At the hybrid DFT (HSE06) level, Ca$_{2}$NiN$_{2}$ (space group I4/mmm) shows a computed energy band gap of 2.46 eV.
According to TM, α-cristobalite SiO2 (space group P41212) has a computed energy band gap of 5.64 eV. As measured, SiO2 (quartz, P3121) has a band gap of 9.0 eV (approximate).
At the DFT (PBEsol) level, ordered Hg$_{0.5}$Zn$_{0.5}$Te (space group P$\bar{4}$m2) (remark: doubtful: the gap is so narrow that the bands may be crossed or inverted) shows a computed energy band gap of 0.03 eV.
At the DFT (PBEsol) level, Ta$_{2}$Nb$_{2}$CN$_{3}$ (space group Amm2) shows a computed energy band gap of 0.00 eV.
According to optB88-vdW, stannite Cu$_{2}$MnSnSe$_{4}$ has a computed energy band gap of 0.00 eV. When Cu2MnSnSe4 (kesterite, I-4) is measured, the band gap is 0.88 eV (direct).
According to DFT (r2SCAN), IrO$_{3}$ (space group R$\bar{3}$c) has a computed energy band gap of 0.00 eV.
According to CAM-B3LYP, GaAl$_{2}$As$_{3}$ (space group C222$_{1}$) has a computed energy band gap of 4.69 eV.
According to LDA+SOC, CsCl-type ScZn has a computed energy band gap of 0.00 eV.
According to r²SCAN+SOC, chalcopyrite CuInTe$_{2}$ (-1% uniaxial strain along [100]) has a computed energy band gap of 0.24 eV. In experiments on unstrained CuInTe2 (I-42d), the band gap is 0.96 eV (approximate).
At the hybrid DFT (HSE06) level, NbPt2 (space group Immm) (+4.5% shear strain between [100] and [001]) shows a computed energy band gap of 0.00 eV.
At the mBEEF level, 1T-HfS2 (space group P-3m1) (-0.75% biaxial strain in the (0001) plane) shows a computed energy band gap of 1.41 eV. Measurements on unstrained HfS2 (1T, CdI2-type, P-3m1) find a band gap of 1.99 eV (300 K, optical absorption).
According to DFT (LDA), CsBiS$_{2}$ (space group R3m) has a computed energy band gap of 1.06 eV. In the lab, CsBiS2 (β, CsSbS2 type, P21/c) shows a band gap of 1.43 eV.